DFT results

* RuCu4Al10 (R-3m, rhombohedral): MACE-MPA-0 (machine-learned potential) C44 42.91 GPa
* TaMoS2Se2 (R3m, rhombohedral), neutral V_Se defect (next to 3 Ta), 24-atom cell, from the pure elements: PBE+D3(BJ) ΔEf 2.53 eV
* Ga2NAs (P3m1, trigonal), neutral As_i defect, 32-atom cell, from the pure elements: PBEsol (remark: doubtful: it includes the strain energy of another functional's geometry) ΔEf 2.17 eV
* Ga2SeS (P3m1, trigonal), two-dimensional (2D) nanosheet, 2 layers: PBE+D3 calculated direct gap Eg,dir 1.712 eV
* PbZrBr6 (P312, trigonal), two-dimensional (2D) nanosheet, 1 layer: HSE06@PBE conduction band minimum below the vacuum level 3.50 eV
* MgZnSn2O6 (Pmc21, orthorhombic): HSE06@PBE calculated band-gap energy 2.99 eV
* GaInN2 (P3m1, trigonal): PBE0@PBE calculated widest band gap in the vicinity of the Fermi level 1.965 eV, calculated E_LUMO − E_HOMO 1.965 eV; vs experiment: In0.5Ga0.5N (alloy, wurtzite, P63mc): band gap 1.75 eV (film, 295 K, optical absorption)
* Mg3SSe2 (P3m1), (11-20) surface, 8.3 Å film: MS2 conduction band minimum below the vacuum level 3.07 eV
* Ga2TeSe (P3m1, trigonal): PBE+D3(BJ) heat of formation -0.42 eV per atom
* Ga8TeSe7 (P3m1, trigonal), neutral V_Ga defect (site 1 of 8), 48-atom cell, from the pure elements: r²SCAN+D3(BJ) (remark: doubtful: it includes the strain energy of another functional's geometry) ΔEf 2.98 eV
* Li7Sn2 (Cmmm, orthorhombic), (100) surface, 9.7 Å film: r²SCAN electronic DOS in a window of about ±0.2 eV centered on the Fermi energy 0.183 states/eV per atom
* TaWN2 (Imm2, orthorhombic), (100) surface, 5.8 Å film: r²SCAN electron work function 4.62 eV
* Mo2S3Te (Cm, monoclinic): LDA (remark: doubtful: it includes the strain energy of another functional's geometry) heat of formation -0.87 eV per atom
* BaTiO3 (Amm2, orthorhombic), Ni_Ti defect, under +1% of biaxial strain in the (001) plane, 25% Ni: LDA calculated widest band gap in the vicinity of the Fermi level 0.895 eV, calculated E_LUMO − E_HOMO 0.124 eV; vs experiment: undoped BaTiO3 (tetragonal, P4mm): band gap 3.3 eV
* MnRuO3 (R3c): PBE average volume per atom 10.3 A^3/atom
* Ba2ZnO3 (C2/c, monoclinic), (001) surface, 12.4 Å film: revTPSS ionization potential (IP) 4.07 eV